## hexagonal CaMg2 in P63/mmc
SCAN results
volume per atom: 28 Å³/atom
measured: volume = 28.62 Å³/atom (diffraction)

## Dy3Ga5O12 in Ia-3d
RPBE results
εs: 16
measured: static permittivity = 12.15 (ceramic, at 14.6 GHz)

## cubic NiO in Fm-3m
DFT (PBEsol) results
ion-clamped dielectric constant: 22.3
measured: electronic permittivity = 5.7 (experimental column of Table I)

## monoclinic SrMgF4 in P21
hybrid DFT (HSE06) results
theoretical electronic band gap: 9.0 eV

## B2 TmZn
LAK results
modulus of elasticity in shear (isotropic): 42.9 GPa
isotropic modulus of elasticity E: 107 GPa
Poisson coefficient ν in the isotropic approximation: 0.243
single-crystal elastic constant C11: 106 GPa
single-crystal elastic constant C12: 50.7 GPa
single-crystal elastic constant C13: 50.7 GPa
measured: shear modulus = 38.1 GPa (single crystal, 300 K, Hill average of measured single-crystal elastic constants), Young's modulus = 97 GPa (single crystal, 300 K, Hill average of measured single-crystal elastic constants), Poisson's ratio = 0.27 (single crystal, 300 K, Hill average of measured single-crystal elastic constants), C11 = 103 GPa (300 K), C12 = 55.2 GPa (at 300 K)

## orthorhombic BaEr2ZnO5 in Pnma
DFT (PBE) results
a-axis length: 12.321 Å
length of lattice vector b: 5.707 Å
c-axis length: 7.081 Å
measured: a = 12.303, b = 5.697, c = 7.048 Å (diffraction, on the paper's own axes)

## 3C-SiC in F-43m
r²SCANh results
formation enthalpy: -0.3 eV per atom
measured: formation enthalpy = -65.3 kJ/mol (β, cubic, 298 K)

## NaBa2Cu3S5 in C2/m
vdW-DF-cx results
formation enthalpy: -1.1 eV per atom

## cubic CeB6 in Pm-3m
optB86b-vdW results
modulus of elasticity in shear (isotropic): 122 GPa
isotropic modulus of elasticity E: 297 GPa
Poisson coefficient ν in the isotropic approximation: 0.215
single-crystal elastic constant C11: 486 GPa
single-crystal elastic constant C12: 17.6 GPa
single-crystal elastic constant C13: 17.6 GPa
measured: C11 = 472 GPa (experiment of Nakamura et al. 1994), C12 = 16 GPa (CsCl-type)

## monoclinic KPb2Cl5 in P21/c, using the r2SCAN-rVV10 relaxed structure
B3LYP results
theoretical minimum direct band gap: 5.14 eV
measured: band gap = 4.79 eV (monoclinic)

## delta-NbN
DFT (LDA) results
volume per atom: 10 Å³/atom
measured: volume = 10.47 Å³/atom (diffraction)

## cubic CdIn2S4 in Fd-3m
revPBE results
remark: of the electrons alone, at long wavelengths
refractive index: 2.69
birefringence: 0.000
measured: refractive index = 2.55